Computed values

LAK gives tetragonal Ga2AlN3 [I-4m2, #119] (uniaxially strained by +1.6% along [110], zero transverse strain) a calculated VBM–CBM gap of 3.00 eV. Experiment gives Ga2AlN3 (alloy, P63mc) a band gap of 4.09 eV (film, photoluminescence peak).

HSE06+D3(BJ) gives trigonal TiZr2S3Se3 [P3m1, #156] a calculated VBM–CBM gap of 0.66 eV.

HSE06 predicts that tetragonal CaCuSn [P4/nmm, #129] has a calculated VBM–CBM gap of 0.00 eV.

HSEsol+SOC predicts that orthorhombic CdPbGeO4 [Pmc21, #26] ((100) biaxial strain, ε = +0.8%) (remark: doubtful) has a calculated VBM–CBM gap of 0.38 eV.

GGA-PBEsol gives SrHg2As2 [R-3m] (on the lattice of SrSn2As2) a calculated VBM–CBM gap of 0.00 eV.

HISS+SOC gives orthorhombic AgSn2 [Pnnm, #58] a calculated VBM–CBM gap of 0.00 eV.

r2SCANh gives In2Sb2SeSTe4 [Cm] a calculated VBM–CBM gap of 0.61 eV.

GW (G₀W₀@HSE06) gives tetragonal perovskite PbTiO3 ((110) biaxial strain, ε = +2%) a calculated VBM–CBM gap of 3.92 eV.

HSE06 gives Cs3RbS2 [P-4m2] a calculated VBM–CBM gap of 2.79 eV.

r2SCAN0 predicts that YSc3O8 [Cm] has a calculated VBM–CBM gap of 6.47 eV.

HSE06 gives orthorhombic BaCd2F6 [Immm, #71] a calculated VBM–CBM gap of 5.78 eV.

HSE03 predicts that cubic AgMgBi [F-43m, #216] (at p = 3 GPa) has a calculated VBM–CBM gap of 0.00 eV.

HSE06 predicts that orthorhombic La2Au3Cu [Pmm2, #25] has a calculated VBM–CBM gap of 0.00 eV.

HSE06 predicts that trigonal Y2Zn6In [P-3m1, #164] has a calculated VBM–CBM gap of 0.00 eV.

LDA gives trigonal HfZrS4 [P-3m1, #164] a calculated VBM–CBM gap of 0.49 eV.

HSE06 predicts that tetragonal MgSiN2 [I-42d, #122] (at p = 15 GPa) has a calculated VBM–CBM gap of 4.88 eV. Measurements on MgSiN2 (Pna21) at ambient pressure find a band gap of 5.6 eV (X-ray emission and absorption).

HSE06 predicts that rhombohedral MoN [R3m, #160] has a calculated VBM–CBM gap of 0.00 eV. Measurements on MoN (hexagonal, ordered, P63mc) find a band gap of 0 eV (a metal, no gap).

LDA predicts that cubic Li9NSe3 [Pm-3m, #221] has a calculated VBM–CBM gap of 2.31 eV.

GGA-PBEsol predicts that rhombohedral CaSb2SnO6 [R3, #146] has a calculated VBM–CBM gap of 3.09 eV.

vdW-DF gives tetragonal Pt5SnSi [P4/mmm, #123] a calculated VBM–CBM gap of 0.00 eV.

HSE06 predicts that GeSi7 [I-42m] (+2% biaxial strain in the (001) plane) has a calculated VBM–CBM gap of 0.81 eV.

DD-RSH-CAM gives zinc blende AlAs ((001) biaxial strain, ε = -0.75%) a calculated VBM–CBM gap of 2.09 eV. Experimentally, unstrained AlAs (F-43m) has a band gap of 2.16 eV (approximate).

RS-DDH predicts that zinc blende CaTe has a calculated VBM–CBM gap of 4.51 eV. As measured, CaTe (Fm-3m) has an optical gap of 4.1 eV.

HSE06 gives tetragonal InAl2BN4 [P-42m, #111] (+1.2% [001] uniaxial strain) a calculated VBM–CBM gap of 3.36 eV.